DFT results

| compound | symmetry | theory | V/N [Å3/atom] | experiment |
|---|---|---|---|---|
| Ta2Zn | #69 | PBEsol | 16.5 | - |
| Mg2GeO4 | Imma | MACE-MPA-0 (machine-learned potential) | 10.7 | Mg2GeO4 (Fd-3m): volume 10.01 Å³/atom (diffraction) |